Calculated properties

Calculations on CsRbLiSb in #11 with r²SCAN yield a formation energy from the elements of -0.62 eV per atom.
Calculations on MgZnO2 in R-3m (+1.6% uniaxial strain along [0001], other dimensions held) with r²SCAN yield a strain energy E$_{s}$ of 2.552 meV atom⁻¹ and a tension-positive uniaxial stress of 5.499 GPa.
With HSE06, we obtain for LaLi$_{4}$In in #65 (remark: without LO-TO splitting) a highest Γ-point phonon frequency of 401 cm⁻¹.
With r²SCAN+rVV10, we obtain for CaMg$_{5}$As$_{4}$ in #164 a cell volume per atom of 22.0 Å³ per atom.
With PBEsol, we obtain for GaAl2P3 in P3m1 (at 2 GPa) a cell volume per atom of 19.9 Å³ per atom.
With rVV10, we obtain for molybdenum phosphide (MoP) in #187 (remark: without LO-TO splitting) a highest Γ-point phonon frequency of 388 cm⁻¹. In the lab, it shows a highest zone-centre phonon of 409 cm⁻¹ (single crystal, Raman at room temperature).
Calculations on La$_{2}$AgAl$_{7}$ in #99 with HSE06 yield a formation energy from the elements of -0.46 eV per atom.
Calculations on Ba$_{2}$SbZnN in #123 with LDA yield a cell volume per atom of 26.7 Å³ per atom.
Calculations on wurtzite CdSe in P63mc (-0.75% uniaxial strain along [11-20]) with optB86b-vdW yield a strain energy E$_{s}$ of 0.190 meV atom⁻¹ and a tension-positive uniaxial stress of -0.282 GPa.
With PET-MAD-S 1.6 (machine-learned potential), we obtain for Pt$_{2}$Cu$_{2}$AsPS$_{4}$ in #8 a cell volume per atom of 17.1 Å³ per atom.
With vdW-DF-cx, we obtain for MgScAu$_{2}$Si$_{2}$ in #187 a formation energy from the elements of -0.61 eV per atom.
Calculations on La3YBi4 in Cmmm with HSE06 yield a calculated bandgap energy of 0.00 eV.
With r²SCAN, we obtain for MgBe$_{2}$Se$_{3}$ in #9 (remark: without LO-TO splitting) a highest Γ-point phonon frequency of 508 cm⁻¹.
Calculations on ZrCo$_{3}$Si$_{2}$ in #191 with PBEsol (remark: without LO-TO splitting) yield a highest Γ-point phonon frequency of 495 cm⁻¹.
Calculations on AlSBr in #31 (in the GaSBr lattice) with MACE-MPA-0+D3(BJ) (machine-learned potential) yield a softest optical mode frequency at q = 0 (negative if unstable) of 44.41 cm⁻¹.
With r²SCAN, we obtain for ordered YHf$_{0.5}$Ti$_{1.5}$Ir$_{2}$ in #21 (-1.6% strain applied along the [100] axis) a DOS within ~0.2 eV of E$_{F}$ of 0.955 states/eV per atom, a strain energy E$_{s}$ of 2.355 meV atom⁻¹ and a tension-positive uniaxial stress of -2.176 GPa.
Calculations on PtSn$_{3}$S$_{8}$ in #166 with r²SCAN yield a m$_{h}$* (harmonic average over directions) of 1.166 m₀.
Calculations on RbLiMoO4 in I-4 with HSE06 yield a calculated minimum vertical band gap of 6.211 eV.
With PBEsol, we obtain for Ta$_{2}$Nb$_{3}$V in #166 (remark: without LO-TO splitting) a highest Γ-point phonon frequency of 370 cm⁻¹.
Calculations on Li$_{4}$ZnAs$_{2}$ in #166 with r²SCAN yield a m$_{h}$* (harmonic average over directions) of 0.572 m₀.
Calculations on NbCrN in #129 (+3% [100]/[001] shear strain) with r²SCAN yield a DOS within ~0.2 eV of E$_{F}$ of 0.366 states/eV per atom, a strain energy E$_{s}$ of 4.120 meV atom⁻¹ and a shear stress component of 3.941 GPa.
With TM, we obtain for GaAl4P5 in I-4 (-0.5% biaxial strain in the (110) plane) a strain energy E$_{s}$ of 0.526 meV atom⁻¹ and an average in-plane stress (tensile positive) of -0.821 GPa.
Calculations on Cr3Si in Pm-3n with OFR2 yield a DOS within ~0.2 eV of E$_{F}$ of 0.675 states/eV per atom.
Calculations on Ga$_{2}$BP$_{3}$ in #156 with r²SCAN yield an a of 3.647 Å, a c-axis lattice parameter of 9.030 Å, a volumetric mass density of 3.882 g/cc, an average distance from each atom to its closest neighbor of 2.162 Å, a distance from phosphorus to the closest atom in its first coordination shell of 1.960 Å and a maximum first-shell P–neighbour separation r$_{max}$ of 2.348 Å.